Simulation summary

formula	symmetry	system	functional	remark	result	expt.
GdScO3	Pnma	-	vdW-DF2	-	lattice parameter a 5.866 Å; lattice parameter b 8.127 Å; cell length c 5.595 Å	a = 5.745, b = 7.931, c = 5.481 Å (orthorhombic perovskite, Pnma setting, powder X-ray diffraction, on the paper's own axes)
K2Hg3Sn2S8	Aea2	-	optB86b-vdW	-	computed VBM–CBM gap 1.14 eV	band gap = 2.4 eV (α, orthorhombic)
rock-salt potassium chloride	Fm-3m	structure relaxed with r2SCAN+rVV10	r2SCAN+rVV10 with independent particles and HSE06's gap, at long wavelengths	-	refr. index 1.54; birefringence Δn 0.000	refractive index = 1.49 (at 1064 nm)
orthorhombic palladium diselenide	Pbca	-	rVV10	without LO-TO splitting	ω_max(Γ) 235 cm-1	highest zone-centre phonon = 271.5 cm⁻¹ (orthorhombic puckered pentagonal layered, 300 K, Raman)
Na2SrGeS4	R3c	-	HSEsol	-	computed VBM–CBM gap 3.82 eV	band gap = 3.8 eV (powder, optical absorption edge)
cubic perovskite KTO	-	r2SCAN-optimized structure	B3LYP	-	computed VBM–CBM gap 3.93 eV	band gap = 3.6 eV (n-type)
A15 Cr3Ir	-	-	r²SCAN	-	atomisation energy per atom 4.43 eV per atom	-
tetragonal potassium dioxide	I4/mmm	-	GGA-PBEsol	-	formation enthalpy -0.91 eV per atom	formation enthalpy = -284.9 kJ/mol (298.15 K, National Bureau of Standards evaluation of measured thermochemical data)
nickel(II) sulfate	Cmcm	-	r2SCAN+D4	-	lattice parameter a 5.158 Å; lattice parameter b 7.813 Å; cell length c 6.251 Å	a = 5.155, b = 7.842, c = 6.338 Å (diffraction, on the paper's own axes)
CdI2-type hafnium ditelluride	-	-	HSEsol	-	atomic volume 30.1 A^3/atom	-
fcc elemental silver	-	-	HSEsol	-	lattice parameter a 4.070 Å	a = 4.09 Å (fcc, in calcined multiphase oxide composite powder, XRD Rietveld refinement)
Bi2Mo3O12	P21/c	-	PBE+U	of the electrons alone, at long wavelengths	refr. index 2.28; birefringence Δn 0.163	-
cubic Laves phase LaAl2	Fd-3m	-	vdW-DF3-opt2	-	elastic modulus C33 143 GPa; elastic modulus C44 41.2 GPa; elastic modulus C66 41.2 GPa	-
δ3-molybdenum mononitride	-	-	OFR2	-	isotropic shear modulus 213 GPa; isotropic Young's modulus 531 GPa; isotropic Poisson ratio ν 0.246; elastic modulus C11 537 GPa; elastic modulus C12 192 GPa; elastic modulus C13 245 GPa	shear modulus = 190 GPa (ultrasonic sound velocities)
SnGeS3	P21/c	structure relaxed with r2SCAN+rVV10	QSGW with the vertex	-	computed E_g^dir 2.85 eV	band gap = 2.23 eV
half-Heusler TiPtSn	-	-	PBE0	-	computed VBM–CBM gap 2.02 eV	-